KTa7Mo2C9 (P4/mmm) by DFT-r2SCAN -> V/N 12.2 Å³/atom
SmCuO2 (R-3m) by DFT-r2SCAN -> ρ 6.20 g cm⁻³, energy above the convex hull of competing phases 34 meV/atom
K2Cu3Si4O8Te2 (P-3m1) by DFT-r2SCAN -> ρ 3.40 g cm⁻³, energy above the convex hull of competing phases 145 meV/atom, energy of cohesion 5.11 eV/atom, N(EF) 0.17 per eV per atom
Ac2MgSiN4 (I-4), (130) facet by r2SCAN+rVV10 (remark: a learned potential puts a cut that couldn't be used 0.29 J/m² lower; the crystal distorts in a learned potential) -> semilocal EA -0.32 eV, semi-local DFT ionization potential (IP) 2.06 eV
Cs2Na2PbSi11As10P2 (Pm) by DFT-r2SCAN -> theoretical electronic band gap 1.26 eV
KLaMgTeO6 (Pc) by DFT-r2SCAN -> total magnetic moment per atom 0.00 μ_B/atom
BaAg2O4 (I41/a) by DFT-HSE06 -> theoretical direct band gap 2.51 eV, theoretical E_gap with SO coupling 2.47 eV
Ca3AgSi3 (C2/m), (20-1) facet by DFT-r2SCAN (remark: on (20−1), next to Ca and Si) -> dissociative adsorption barrier of gas-phase N2 (r2SCAN) 0.90 eV, r2SCAN energy of N2 fragments coadsorbed on neighboring sites -1.42 eV
KSi8As3 (C2/m) by DFT-r2SCAN -> ρ 2.86 g cm⁻³, energy of cohesion 4.06 eV/atom
NaTi4W18Bi4 (P4/mmm) by DFT-r2SCAN -> B0 99 GPa
NiTi2O6 (P42/mnm) by r2SCAN+U -> B0 234 GPa
ThGe (P63/mmc) by DFT-r2SCAN -> V/N 28.1 Å³/atom; vs measured: ThGe (Fm-3m): volume = 27.72 Å³/atom (diffraction)
Na3TaF8 (C2/c) by DFT-r2SCAN -> total magnetic moment per atom 0.00 μ_B/atom
CdZnTe2 (R3m) by HSE06+D3 -> total magnetic moment per atom 0.00 μ_B/atom
Ca7MgMn15BeP16 (P1) by DFT-HSE06 -> theoretical electronic band gap 1.26 eV
CsCdThPSe2 (Cmc21) by r2SCAN+rVV10 -> total magnetic moment per atom 0.00 μ_B/atom
8H-SiC (P63mc) by DFT-HSE06 -> theoretical electronic band gap 2.65 eV; vs measured: band gap = 2.86 eV (8H, indirect, exciton gap)
As2Te3 (P-31c), scheme: MBD, parts: layers by HSE06+MBD (on r2SCAN+rVV10's structures) -> E_exf (HSE06+MBD) 11.2 meV/Å²
Y5Hf3N8 (P4/mmm) by DFT-r2SCAN -> ρ 8.52 g cm⁻³, energy of cohesion 6.78 eV/atom, N(EF) 0.186 per eV per atom
SiO2 (P-1) by DFT-HSE06 -> theoretical direct band gap 7.41 eV; vs measured: SiO2 (P42/mnm): optical gap = 8.75 eV (single crystal, 290 K, optical absorption threshold)
BIBO (BiB3O6) by DFT-r2SCAN -> total magnetic moment per atom 0.00 μ_B/atom
Zr8Sn15TcO47F (P1) by DFT-r2SCAN -> V/N 12.2 Å³/atom
NbIr5Sn2 (I4/mmm), (001) surface, slab: large by DFT-r2SCAN -> r2SCAN-calculated hydrogen adsorption energy ΔE_H -0.29 eV
La4Ti26N39 (C2/m) by DFT-r2SCAN -> B0 168 GPa
spinel Mg2GeO4 by DFT-HSE06 -> theoretical direct band gap 5.22 eV, theoretical E_gap with SO coupling 5.21 eV; vs measured: Mg2GeO4 (spinel, Fd-3m): optical gap = 5.1 eV (film, spectroscopic ellipsometry)
Cs3ReO5 (P3121) by DFT-HSE06 -> E_f -1.77 eV/atom
CsNb5O13 (P21/m) by DFT-r2SCAN -> ρ 4.43 g cm⁻³, energy above the convex hull of competing phases 37 meV/atom, energy of cohesion 6.50 eV/atom
Co5AlB4 (Pmmm) by DFT-r2SCAN -> shear modulus 115 GPa, Young's modulus of elasticity 295 GPa
ScTa3N4 (P-3m1), (01-12) surface by DFT-r2SCAN -> surface formation energy 1.81 J m⁻²
Ca2Be(SO4)F4 (Amm2) by r2SCAN+rVV10 -> E_f -3.18 eV/atom
MoN (Cmce) by DFT-r2SCAN -> V/N 10.1 Å³/atom; vs measured: MoN (P63mc): volume = 10.01 Å³/atom (diffraction)
LuBiMg2O6 (R3) by DFT-r2SCAN -> V/N 12.0 Å³/atom